Calculated properties

Formula & Symmetry & System & measured & Theory & Remark & Result \\
\hline
NbRhPtZn & I-4m2 & - & - & DFT-PBEsol & - & formation energy -0.58 eV per atom \\
cubic BaSi2 & - & under biaxial strain of -2% in the (111) plane & unstrained BaSi2 (P-3m1): volume = 25.20 Å³/atom (diffraction) & SG4 & - & volume 23.7 Å³ per atom \\
Pd8NiPt & Cmmm & - & - & EAM (force field) & - & bulk modulus 194 GPa \\
YNiGa2 & R-3m & - & - & DFT-PBEsol & - & resistivity times mean free path, ρλ (mean over directions) 13.63 10⁻¹⁶ Ω m²; resistivity times mean free path, ρλ (in the basal plane) 10.78 10⁻¹⁶ Ω m²; resistivity times mean free path, ρλ (along c) 28.93 10⁻¹⁶ Ω m²; Poisson's ratio (Hill average) 0.276; longitudinal speed of sound in a polycrystal 5.008 km/s; transverse speed of sound in a polycrystal 2.786 km/s \\
In2Pd3Zn & P4/mmm & - & - & DFT-HSE06 & - & lowest optical phonon at the zone centre (negative if imaginary) 70.43 cm⁻¹ \\
SrLaAsS & R3m & under +5.4% shear between [11-20] and [0001] & - & r2SCAN+D3(BJ)-ATM & - & computed band gap 1.00 eV \\
Ag2NiAl3 & P4/mmm & on the lattice of Rh2NiAl3 & - & r2SCAN+rVV10 & - & density of states within about 0.2 eV of the Fermi level 0.166 states/eV per atom \\
Na3Ag2AuF6 & C2/m & under biaxial strain of -1.6% in the (001) plane & - & MS-PBEl & - & energy relative to the unstrained cell 1.490 meV/atom; mean in-plane stress, positive in tension -0.677 GPa \\
CdZnAlIn3O8 & R3m & - & - & SevenNet-l3i5 (machine-learned potential) & - & formation energy -1.64 eV per atom \\
TiMoGe & Pmmn & - & - & DFT-PBEsol & without LO-TO splitting & highest zone-center phonon frequency 295 cm⁻¹ \\
Mn3MoRu2 & P4/mmm & - & - & TM & doubtful & density of states within about 0.2 eV of the Fermi level 0.832 states/eV per atom; spin polarisation near the Fermi level 67.11 %; largest spin moment on one atom 2.944 μB \\
SnSiP2 & Cm & - & - & r2SCAN+rVV10 & - & volume 23.6 Å³ per atom \\
Ag5Zn & P-6m2 & - & - & DFT-PBEsol & - & lowest optical phonon at the zone centre (negative if imaginary) 39.51 cm⁻¹; resistivity from phonons at 300 K (in the basal plane) 3.310 μΩ cm; resistivity from phonons at 300 K (along c) 3.046 μΩ cm; electron-phonon coupling constant λ 0.210; electrons' mean free path at 300 K 31.41 nm \\
Hf2ZrPtSe7Te & Pm & - & - & HSE06+D3(BJ) & doubtful: it includes the strain energy of another functional's geometry & energy of mixing from Hf2Zr2Se7Te and Hf2Pt2Se7Te in the Pm structure 23.11 meV/atom \\
Cs2CN2 & C2/m & - & - & HSE06+BSE & - & binding energy of the lowest direct exciton 0.731 eV; refractive index at 589 nm with excitons 1.965 \\
chalcostibite CuSbS2 & Pnma & -2.4% biaxial strain in the (001) plane, other dimensions held & - & PET-OMat-S+D3(BJ) (machine-learned potential) & - & lowest optical phonon at the zone centre (negative if imaginary) 22.01 cm⁻¹ \\